Computed values

compound & symmetry & system & functional & remark & result & experiment \\
\hline
rock-salt lutetium monosulfide & - & Cl-on-S substitution, 6.25% Cl doping & DFT-HSE06 & doubtful: the k-mesh, or the interpolation on it, may be too coarse & density of states within about 0.4 eV of the Fermi level 0.389 states/eV per atom & - \\
Ta3Cr & P4/mmm & - & DFT-PBEsol & - & density of states within about 0.2 eV of the Fermi level 1.208 states/eV per atom; mean Fermi velocity 4.416 10⁵ m/s & - \\
Ni2Se3 (nickel selenide) & No. 167 & (0001) face, t_film = 5.2 Å & DFT-r2SCAN & - & net magnetic moment 0.29 μB per atom & - \\
Hf2ZrRh intermetallic & No. 123 & neutral Hf antisite on the Rh site, supercell size: 32 atoms & r2SCAN+SOC & - & density of states within about 0.4 eV of the Fermi level 1.012 states/eV per atom & - \\
Mg5Sc3 & Cmmm & neutral Sc vacancy (8-fold site), 32-atom cell & DFT-r2SCAN & - & density of states within about 0.4 eV of the Fermi level 0.838 states/eV per atom & - \\
Ta12Ag2Ir13 intermetallic & No. 5 & widely separated impurity pair & DFT-HSE06 & - & density of states within about 0.4 eV of the Fermi level 0.387 states/eV per atom & - \\
Mg4IrPtIn2 intermetallic & No. 187 & (11-20) face, t_film = 4.6 Å & DFT-HSE06 & doubtful & density of states within about 0.2 eV of the Fermi level 0.366 states/eV per atom & - \\
rock-salt YSb & Fm-3m & - & PET-OMat-S (machine-learned potential) & - & volume 29.9 Å³ per atom & volume 29.28 Å³/atom (diffraction) \\
Li3SbNi2O6(010) surface & No. 12 & t_film = 8.9 Å & LDA+U & - & electron affinity 3.39 eV & - \\
CdSn7O8 (cadmium tin oxide) & No. 38 & neutral missing Sn atom (site 5 of 5), 32-atom supercell, referenced to the pure elements & DFT (LDA) & doubtful: it includes the strain energy of another functional's geometry & formation energy 4.09 eV & - \\
scandium monotelluride & No. 194 & - & DFT-PBEsol & - & volume 24.3 Å³ per atom & volume 24.71 Å³/atom (293 K, diffraction) \\
Fe3Ge & Pm-3m & Zn substituting for Ge, 25% Zn & TM & - & density of states within about 0.4 eV of the Fermi level 0.551 states/eV per atom; spin polarisation near the Fermi level -31.99 %; net spin moment of the cell 27 μB; largest spin moment on one atom 2.284 μB & - \\